Calculated properties

Formula  Symmetry  observed  Functional  Result
tetragonal PdCu$_{4}$Zn$_{15}$  P4/mmm, No. 123  -  r2SCAN meta-GGA  permittivity at 633 nm (ε1) -20; permittivity at 633 nm (ε2) 21
tetragonal CeNiSi  I4$_{1}$md, No. 109  -  r2SCAN meta-GGA  site moments (Ce) 0.53 μB; site moments (Ni) -0.07 μB
Tl2NiPu3O12  P-1  -  r2SCAN+U  site moments (Ni) 1.63 μB
Ca2PtGe  Amm2  -  r2SCAN meta-GGA  electrons per atom (filled shells, Pt 5d) 9.3; band centre from the Fermi level (filled shells, Pt 5d) -3.30 eV; electrons per atom (filled shells, Ge 4s) 1.7; band centre from the Fermi level (filled shells, Ge 4s) -8.61 eV; electrons per atom (filled shells, Ge 4p) 3.8; band centre from the Fermi level (filled shells, Ge 4p) -2.39 eV
Yb2MgSe4  Fd-3m  -  r2SCAN+rVV10  formation energy -1.73 eV per atom
triclinic PdGaF$_{6}$  P$\bar{1}$, No. 2  -  r2SCAN meta-GGA  electron mass (at 3° from c) 18 m_e; electron mass (at 17° from [110]) 31 m_e
monoclinic Rb$_{2}$Li$_{2}$CaBr$_{6}$  C2/m, No. 12  -  r2SCAN+rVV10  hole mass (along b) 1.4 m_e; hole mass (at 12° from c) 1.9 m_e; hole mass (at 12° from the normal to the bc plane) 22 m_e
cubic Gd  Fm$\bar{3}$m, No. 225  -  r2SCAN meta-GGA  unscreened plasma energy of free electrons 2.83 eV; lowest plasmon 11.62 eV; sunlight absorbed by an opaque piece 49 %; daylight through a 10 nm film 32 %; mean interband ε2 from 800 to 2500 nm 23
orthorhombic Hf$_{4}$ZnN$_{2}$  Cmcm, No. 63  -  r2SCAN meta-GGA  colour CIELAB (L*) 74; colour CIELAB (a*) 1; colour CIELAB (b*) -1; colour CIELAB (C*) 2
orthorhombic HfNiPd  Amm2, No. 38  -  r2SCAN meta-GGA  nearest neighbours (Hf–Ni) 2.62 Å; nearest neighbours (Hf–Pd) 2.69 Å
orthorhombic SrNbO$_{2}$N  Ima2, No. 46  -  r2SCAN meta-GGA  density 5.59 g/cm³
body-centered cubic Au  -  Au (Fm-3m): volume = 16.88 Å³/atom (293 K, diffraction)  r2SCAN meta-GGA  volume 17.6 Å³ per atom
Tl2MgVF6  Fm-3m  -  r2SCAN+U  electrons per atom (filled shells, Tl 6s) 1.9; band centre from the valence band top (filled shells, Tl 6s) -4.52 eV; electrons per atom (filled shells, Tl 6p) 0.5; band centre from the valence band top (filled shells, Tl 6p) -6.12 eV; electrons per atom (filled shells, V 3d) 3.4; band centre from the valence band top (filled shells, V 3d) -0.68 eV
NiCo2O6  C2/m  -  r2SCAN+U+rVV10 shifted to the HSE06 gap  computed onset above band gap 0.11 eV; onset of direct absorption at 10 per μm 2.76 eV; direct absorption at 589 nm 0.00 per μm; efficiency of an ideal solar cell 0.5 μm thick by direct absorption 13.9 %
monoclinic K$_{4}$U$_{3}$O$_{8}$(AsO$_{4}$)$_{2}$  P2$_{1}$/c, No. 14  -  r2SCAN meta-GGA  mean Bader basin volume (K) 20.5 Å³; mean Bader basin volume (U) 14.4 Å³; mean Bader basin volume (As) 8.3 Å³; mean Bader basin volume (O) 16.9 Å³
SrMo2Si2C  P4/mmm  -  r2SCAN meta-GGA  plasma frequency 3.55 eV; rms Fermi velocity 4.48 ×10⁵ m/s; resistivity times mean free path 18.1 ×10⁻¹⁶ Ω m²; lowest plasma frequency 2.41 eV; highest plasma frequency 4.01 eV; resistivity times mean free path along best axis 13.9 ×10⁻¹⁶ Ω m²